Computed values

intermetallic Ni₃Au₂AgPb₂ (Amm2)
functional: r²SCAN
lattice constant a: 4.027 Å
lattice constant b: 6.794 Å
lattice constant c: 10.75 Å
density: 12.34 g/cm³
mean distance to the nearest neighbour: 2.561 Å

PbBPO₅ (lead borophosphate) (P3₁21), (10-10)-plane biaxial strain: +1.2%
functional: B3PW91
onset of strong absorption (10 per μm): 6.656 eV
reflectance at 589 nm: 8.041 %
refractive index at 589 nm: 1.792
extinction coefficient at 589 nm: 0.000
refractive index at 193 nm: 2.270
extinction coefficient at 193 nm: 0.019

CsMgP (cesium magnesium phosphide) (P4/nmm)
functional: HSE06
bulk modulus: 18 GPa

4H-germanium, +1% [0001] uniaxial strain
functional: GFN1-xTB (tight binding)
energy relative to the unstrained cell: 0.798 meV/atom
uniaxial stress, positive in tension: 1.040 GPa

Cd₆S₅Se (P31m)
functional: Stillinger-Weber (force field)
remark: without LO-TO splitting
top optical phonon: 378 cm-1

SnH₃Br (Cmc2₁)
functional: HSE06+D3
density: 3.253 g/cm³
mean distance to the nearest neighbour: 1.875 Å
lattice constant a: 7.915 Å
lattice constant b: 5.938 Å
lattice constant c: 8.759 Å
mean distance from the Sn site to its 3 nearest neighbours: 1.690 Å

VSnNbS₆ (vanadium tin niobium sulfide) (R3)
functional: LDA
net moment: 0.00 μB/atom

NpAu₂Si₂ (neptunium gold silicide) (I4/mmm)
functional: HSE06
theoretical band gap: 0.00 eV

C₁₀H₁₂Br₂CuN₄O₂ (P-1), under 2 GPa
functional: r²SCAN+D3(BJ)
lattice constant a: 3.696 Å
lattice constant b: 7.151 Å
lattice constant c: 11.29 Å
density: 2.504 g/cm³
mean distance to the nearest neighbour: 1.260 Å
shortest distance from Cu to its first shell of neighbours: 2.003 Å
experiment: C10H12Br2CuN4O2 (P-1): a = 3.926, b = 7.471, c = 11.568 Å (single crystal, 123 K, single-crystal X-ray diffraction, on the paper's own axes)

CuPt-type In₀.₅Ga₀.₅P, 50% unlike-species pairs, R3m ordering
functional: PBEsol
volume: 22.7 Å³/atom

intermetallic Fe₄Ni₈In₃Ga (Pm-3m)
functional: PBEsol
volume: 12.5 Å³/atom

C₁₄H₁₂N₂S₄ (P-1)
functional: HSE06+D3(BJ)
theoretical smallest direct gap: 1.605 eV
hole mass (harmonic mean over directions): 3.928 m_e

Ti3Pt2NiSi3 (P3m1), +1% uniaxial strain along [11-20]
functional: PBEsol
remark: doubtful
mean electron mass: 1.93 m_e

TiPt₂S₂Se₄ (Cm), +4.5% shear deformation between [100] and [010]
functional: optPBE-vdW
theoretical band gap: 0.55 eV

intermetallic TaWIr₃Co₃ (Amm2), under 5 GPa
functional: HSE06
theoretical band gap: 0.00 eV

Ag₃SO₄F (P-43m)
functional: MGGAC
theoretical band gap: 1.28 eV